Calculated properties

* C6H8B2O4 (space group P-1): N12-SX (remark: doubtful) hole mass (harmonic mean over directions) 1.612 m_e
* PbMgAsO4F (space group C2/c), on the lattice of CaMgAsO4F: r²SCAN hole mass (harmonic mean over directions) 1.567 m_e
* Pb5ZnSTe5 (space group P3m1): r2SCAN-L hole mass (harmonic mean over directions) 1.175 m_e
* ZnHfO3 (space group R-3): mTASK (remark: doubtful) hole mass (harmonic mean over directions) 1.593 m_e
* Cd4MgHgBe2Te8 (space group Imm2), +2.4% shear strain between [001] and [010]: r²SCAN hole mass (harmonic mean over directions) 0.265 m_e, energy relative to the unstrained cell 1.358 meV/atom, shear stress 0.575 GPa
* MgGeO3 (space group R3), -1.2% biaxial strain in the (0001) plane: r²SCAN (remark: doubtful) hole mass (harmonic mean over directions) 2.586 m_e
* C5FeO5 (space group C2/c): r2SCAN+rVV10 (remark: doubtful) hole mass (harmonic mean over directions) 6.254 m_e
* CaBePH (space group P3m1): GGA-PBEsol hole mass (harmonic mean over directions) 0.355 m_e, shear modulus (Hill average) 62.24 GPa, Young's modulus (Hill average) 146.1 GPa, elastic constant C11 192.8 GPa, elastic constant C12 44.98 GPa
* K2TeAt6 (space group I4/m): r²SCAN (remark: doubtful) hole mass (harmonic mean over directions) 0.555 m_e
* Ag2MgSnSTe3 (space group Cc): mBJ hole mass (harmonic mean over directions) 0.378 m_e
* SrTa2Nb2O11 (space group Cm): r²SCAN (remark: doubtful) hole mass (harmonic mean over directions) 4.476 m_e
* Cu3TaS3Te (space group R3m), +2% uniaxial strain along [1-100]: SCAN hole mass (harmonic mean over directions) 0.661 m_e
* CaAgTeI (space group R-3m): r²SCAN hole mass (harmonic mean over directions) 0.562 m_e
* SrTaH7 (space group P21/m), at 6 GPa: LMBJ (remark: doubtful) hole mass (harmonic mean over directions) 2.604 m_e
* Ca3Mg2Cu2P4 (space group P-3m1): r²SCAN hole mass (harmonic mean over directions) 0.225 m_e, median energy of the optical transitions 3.963 eV
* iron disilicide (space group Cmce), +3% biaxial strain in the (100) plane, other dimensions held: GLLB-SC hole mass (harmonic mean over directions) 0.244 m_e; vs experimental value: unstrained FeSi2 (Cmce): hole mass = 0.9 m_e (multi-band fit to Udono's measured conductivity)
* Sc3InGa2N6 (space group Amm2): r²SCAN hole mass (harmonic mean over directions) 0.613 m_e
* RbMgNaTe2 (space group I-4m2): TM hole mass (harmonic mean over directions) 0.807 m_e
* C18H12N2Te2 (space group C2): PBEsol+D3 hole mass (harmonic mean over directions) 2.701 m_e
* Li5PTe (space group P4/mmm): MS2 hole mass (harmonic mean over directions) 0.524 m_e
* tellurium(I) iodide (space group P-1): r2SCAN+D3(BJ) hole mass (harmonic mean over directions) 1.067 m_e
* Rb2KCu3Bi2 (space group R-3m): PBEsol+D3(BJ) hole mass (harmonic mean over directions) 0.645 m_e
* CaNbVO6 (space group Cm), +3% shear strain between [010] and [100]: GGA-PBEsol (remark: doubtful) hole mass (harmonic mean over directions) 3.423 m_e
* SrNa2S2 (space group P-3m1): r²SCAN (remark: doubtful) hole mass (harmonic mean over directions) 0.949 m_e
* Hf2N2O (space group C2/m), -2% biaxial strain in the (001) plane: GGA-PBEsol hole mass (harmonic mean over directions) 0.827 m_e, energy relative to the unstrained cell 13.40 meV/atom, mean in-plane stress, positive in tension -9.320 GPa
* BaTiTe3 (space group P3m1): GGA-PBEsol (remark: doubtful: the gap is so narrow that the bands may be inverted) hole mass (harmonic mean over directions) 0.801 m_e
* Hf4ZrS9Se (space group P3m1): SCAN hole mass (harmonic mean over directions) 0.320 m_e
* SrHOF (space group P63mc): mBEEF (remark: doubtful) hole mass (harmonic mean over directions) 7.548 m_e
* Na2CdBr4 (space group Cmmm), -2.25% uniaxial strain along [001], other dimensions held: GGA-PBEsol (remark: doubtful) hole mass (harmonic mean over directions) 1.519 m_e
* ScSb3Se4Te2, 2D sheet, +3% uniaxial strain in its plane, at right angles to a shortest lattice vector, other dimensions held: LAK hole mass (harmonic mean over directions) 0.567 m_e
* niobium(V) fluoride (space group P4/n), at 3 GPa: vdW-DF (remark: doubtful) hole mass (harmonic mean over directions) 7.001 m_e
* Al5B2P5As2 (space group Imm2): r²SCAN hole mass (harmonic mean over directions) 0.408 m_e